Compound & Space group & Case & Method & Remark & Result & experiment \\
\hline
RbLiS & P-6m2, #187 & - & r2SCAN & - & density 2.747 g/cm³; mean distance to the nearest neighbour 2.769 Å; lattice constant a 4.201 Å; lattice constant c 4.923 Å; mean distance from the Li site to its 3 nearest neighbours 2.425 Å & - \\
marcasite-type RuSb2 & Pnnm, #58 & - & HSE06 & - & computed band gap 0.49 eV & band gap 0.29 eV (marcasite, single crystal, electrical resistivity) \\
Rb2LiIrI6 & P-3m1, #164 & - & HSE06 & - & volume 40.3 Å³ per atom & - \\
ZnCd2Al2S6 & P1 & on the lattice of ZnCd2Al2Se6 & optB86b-vdW & - & computed band gap 1.61 eV & - \\
Ag5Cu3 & P4/mmm, #123 & - & HSE06 & - & density of states within about 0.2 eV of the Fermi level 0.224 states/eV per atom & - \\
CrB-type TaB & - & -0.8% biaxial strain in the (001) plane & HSEsol & - & volume 10.9 Å³ per atom & unstrained TaB (Cmcm): volume 11.21 Å³/atom (diffraction) \\
Ag2Sb & Fm-3m, #225 & - & PBEsol & - & volume 22.4 Å³ per atom & - \\
ordered Mg0.25Zn0.75Te & P-43m, #215 & +3% biaxial strain in the (110) plane, other dimensions held & evGW0@r2SCAN & - & computed band gap 2.29 eV & unstrained Mg0.25Zn0.75Te (alloy, F-43m): band gap 2.4 eV (UV-vis-NIR transmittance) \\
Nb2Mn3Sn & R-3m, #166 & - & HISS & - & computed band gap 0.00 eV & - \\
HfZrIn & P4/nmm, #129 & -3.6% biaxial strain in the (110) plane & LDA (VWN) & - & computed band gap 0.00 eV & - \\
SrCaNi2Zn & Imm2, #44 & - & r2SCAN & - & density 5.044 g/cm³; mean distance to the nearest neighbour 2.694 Å; lattice constant a 4.193 Å; lattice constant b 5.365 Å; lattice constant c 9.088 Å; mean distance from the Ni site to its 10 nearest neighbours 2.870 Å & - \\
MoP & I41md & - & TPSS & - & density of states within about 0.2 eV of the Fermi level 0.594 states/eV per atom; mean Fermi velocity 4.063 10⁵ m/s & - \\
ZrSbSe & Immm, #71 & - & r2SCAN+SOC & - & volume 23.6 Å³ per atom & - \\
CsBrF2 & Pnnm, #58 & +0.5% biaxial strain in the (010) plane & r2SCAN+SOC & - & computed band gap 3.86 eV & - \\
AuBiS2 & R-3m, #166 & -0.75% biaxial strain in the (0001) plane & N12 & without LO-TO splitting & highest zone-center phonon 385 cm⁻¹ & - \\
ThTlInF6 & P-6, #174 & -1.5% biaxial strain in the (0001) plane & r2SCAN & - & strain normal to the (0001) plane 0.866 % & - \\
Sc2GeS & P63/mmc, #194 & - & HSE06 & - & bulk modulus 84 GPa & - \\
Pb2Zn3S2Se3 & R3m & - & WC & - & electron effective mass 0.56 electron masses & - \\
InGa2AlAs4 & Pmm2, #25 & +0.8% biaxial strain in the (001) plane & r2SCANh & - & computed band gap 1.32 eV & - \\
Co2Sn2Ge & P-3m1, #164 & - & optB88-vdW & - & formation energy 0.03 eV per atom & - \\
LaPdGa2Si & I4mm, #107 & - & TM & - & formation energy -0.81 eV per atom & - \\
HfPt & P4/nmm, #129 & - & OFR2 & - & density of states within about 0.4 eV of the Fermi level 0.756 states/eV per atom & - \\
zinc blende Sn0.5Ge0.5 & - & - & LDA & - & volume 27.7 Å³ per atom & - \\
Hf2Ta3VC6 & P-3m1, #164 & - & HSE06 & doubtful: it includes the strain energy of another functional's geometry & formation energy -0.82 eV per atom & - \\
ZrIrGe & P-6m2, #187 & - & MACE-MPA-0 (machine-learned potential) & - & formation energy -0.81 eV per atom & - \\
BeHg2MgTe4 & I-4 & - & r2SCAN & without LO-TO splitting & highest zone-center phonon 418 cm⁻¹ & - \\
Nd2O3 & C2/m, #12 & - & HSE06 & - & largest spin moment on one atom 2.824 μB & Nd2O3 (P-3m1): ordered moment 1.87 μB (for Nd, give or take 0.1, at 0.28 K, by neutron diffraction, on a polycrystal) \\
wurtzite BeS & P63mc, #186 & - & PBEsol & - & bulk modulus 97 GPa & BeS (F-43m): bulk modulus 105 GPa \\
Zn4SeS2Te & Pmm2, #25 & - & r2SCAN & doubtful: it includes the strain energy of another functional's geometry & energy of mixing from Zn4Se3Te and Zn4S3Te in the Pmm2 structure 5.849 meV/atom & - \\
Mg3Hf2ZrIr3In3 & Imm2 & - & r2SCAN & - & volume 17.8 Å³ per atom & - \\
Ca3Sn & Pm-3m & - & HSE06 & without LO-TO splitting & highest zone-center phonon 224 cm⁻¹ & - \\
Fe2IrAu & C2/m, #12 & - & PBEsol & - & volume 13.6 Å³ per atom & - \\